Computed values

A 2D slab of CdAt2 (R-3m, No. 166) (4 monolayers) was studied in PBEsol+D3, where its electron affinity equals 4.25 eV. Neutral antisite iridium on the aluminum sublattice (IrAl) in intermetallic Ta2IrAl3 (P63/mmc, No. 194) (simulation box of 36 atoms) was studied in rev-vdW-DF2, where its density of states within about 0.4 eV of the Fermi level equals 0.561 states/eV per atom. Rh6LaGe3As (P-6m2, No. 187) was studied in PBEsol, where its density of states within about 0.4 eV of the Fermi level equals 0.397 states/eV per atom. Within HSE06, Se substituting for Cl in Cs2NaUCl6 (Fm-3m) (16.7% Se) (remark: doubtful) is found to have a computed widest gap near the Fermi level of 3.026 eV. CoCu2Ca2O2S2 (I4/mmm, No. 139) was studied in r2SCAN, where its density of states within about 0.4 eV of the Fermi level equals 0.228 states/eV per atom and its spin polarisation near the Fermi level equals -59.78 %. Within HSE06, neutral interstitial mercury (Hg_{i}) in thallium mercury selenide (Tl2HgSe2) (P21/c, No. 14) (simulation box of 30 atoms) is found to have a computed gap between filled and empty levels of 0.000 eV. Within r2SCAN, intermetallic Sr3LaMgIn3 (R3m, No. 160) is found to have a formation energy of -0.45 eV per atom. Within TASK, a 2D slab of bismuth selenoiodide (BiSeI) (P21/m, No. 11) (3 monolayers) is found to have an electron affinity of 4.00 eV. When BiSeI (Pnma) is measured, the electron affinity is 4.1 eV (film, UPS ionisation energy minus the measured optical gap). A substitutional arsenic impurity at the selenium site (AsSe) in Sb6S2Se2Te5 (C2/m, No. 12) (16.7% As doping) was studied in r²SCAN+D3(BJ), where its lattice constant a equals 21.38 Å, its lattice constant b equals 4.145 Å, its lattice constant c equals 10.42 Å, its mean distance from the doped site to its 6 nearest neighbours equals 2.916 Å and its change in volume per atom equals -0.823 %. chromium nickel molybdenum boride (Cr7NiMo8B8) (Cm, No. 8) was studied in r2SCAN, where its mean distance from Cr to its 4 nearest neighbours equals 2.214 Å and its mean distance from Ni to its 4 nearest neighbours equals 2.201 Å. BaMgAuZn (R3m) was studied in PET-OMat-S (machine-learned potential), where its elastic constant C44 equals 8.07 GPa, its Poisson's ratio (Hill average) equals 0.353, its longitudinal speed of sound in a polycrystal equals 2.870 km/s, its transverse speed of sound in a polycrystal equals 1.369 km/s and its elastic Debye temperature equals 151.1 K. Within HSE12s, a (010)-cut slab of intermetallic V3W3Cr2 (t_film ≈ 8 Å, surface ∥ parent {110}_tet, Ta replacing the outermost V) is found to have a computed band gap of 0.00 eV. intermetallic CaNi2Ga2 (I4/mmm, No. 139) was studied in r2SCAN, where its density of states within about 0.4 eV of the Fermi level equals 0.577 states/eV per atom. Within PBEsol, the (101) surface of La4YSn3 (I4/mcm) (11.1 Å film) is found to have a density of states within about 0.2 eV of the Fermi level of 1.141 states/eV per atom. Within WC, a (111)-oriented surface of rubidium niobium chloride (Rb2NbCl6) (Fm-3m, No. 225) (slab thickness = 23.0 Å) (remark: doubtful) is found to have a work function of 3.89 eV. Within HSE12, intermetallic YRh2Zn2(100) (P4/mbm, No. 127) (slab thickness = 7.2 Å) (remark: doubtful: it includes the strain energy of another functional's geometry) is found to have a surface energy of 1.70 J/m². Within HSE06, a neutral Fe vacancy in HfFe4Pd (F-43m) (24-atom cell, from the pure elements) (remark: doubtful: it includes the strain energy of another functional's geometry) is found to have a formation energy of 1.32 eV. Within rMS-RPBEl, neutral interstitial carbon (C_{i}) in vanadium tantalum carbide (VTaC2) (P3, No. 143) (supercell size: 36 atoms, reference: pure elements) (remark: doubtful: it includes the strain energy of another functional's geometry) is found to have a formation energy of -0.12 eV. Within r2SCAN, intermetallic U4ReOsAl6 (P-3m1, No. 164) (remark: doubtful: the cell and its end members may not have kept one structure) is found to have an energy of mixing from U2OsAl3 and U2ReAl3 in the P63/mmc structure of -0.033 meV/atom. Within r2SCAN, intermetallic CoNi2Cu (P4/mmm, No. 123) is found to have an elastic constant C12 of 73.20 GPa, an elastic constant C13 of 168.8 GPa, an elastic constant C33 of 273.5 GPa, an elastic constant C44 of 133.4 GPa, a largest spin moment on one atom of 2.006 μB and a Poisson's ratio (Hill average) of 0.313. Within mBEEF, tantalum platinum silicide (TaPtSi) (F-43m, No. 216) is found to have a volume of 17.2 Å³ per atom. Ga substituting for In in In2Si2O7 (C2/m) (1 in 8) was studied in optB88-vdW (remark: doubtful: it includes the strain energy of another functional's geometry), where its substitution energy equals -0.27 eV. niobium tungsten vanadium sulfide (NbWV2S8) (Imm2, No. 44) was studied in r²SCAN+D3(BJ), where its lattice constant a equals 3.216 Å, its lattice constant b equals 24.18 Å and its lattice constant c equals 5.578 Å. intermetallic CuInSn2(110) (P4/mmm, No. 123) (slab thickness = 6.8 Å) was studied in r²SCAN+SOC, where its work function equals 4.29 eV. A neutral missing gallium atom (VGa) (next to 2 As and 2 Sb) in Ga3In3AsSb5 (Cm, No. 8) (simulation box of 36 atoms) was studied in optB88-vdW, where its density of states within about 0.4 eV of the Fermi level equals 0.300 states/eV per atom. A (10-10)-oriented surface of cesium hexafluoroplatinate(IV) (Cs2PtF6) (P-3m1, No. 164) (slab thickness = 10.7 Å) was studied in HSEsol, where its ionization potential equals 6.89 eV. TiWSiGe3 (C2, No. 5) was studied in mBEEF, where its density of states within about 0.4 eV of the Fermi level equals 0.380 states/eV per atom. Within r2SCAN, intermetallic NbCoCuIn(110) (F-43m, No. 216) (slab thickness = 8.7 Å) is found to have a work function of 4.46 eV. A 2D slab of RhSeI (P21/m, No. 11) (number of layers: 1) was studied in rev-vdW-DF2, where its ionization potential equals 5.34 eV. A (001)-oriented surface of strontium selenate (SrSeO4) (P21/c, No. 14) (slab thickness = 10.4 Å) was studied in PBEsol+D3(BJ), where its ionization potential equals 7.38 eV. FeSb2O6(100) (P42/mnm, No. 136) (slab thickness = 4.7 Å) was studied in PBEsol, where its net magnetic moment equals 0.46 μB per atom. Within MACE-MPA-0 (machine-learned potential), nickel gallium sulfide (Ni2GaS3) (Cc, No. 9) (remark: without LO-TO splitting) is found to have a highest zone-center phonon frequency of 325 cm⁻¹.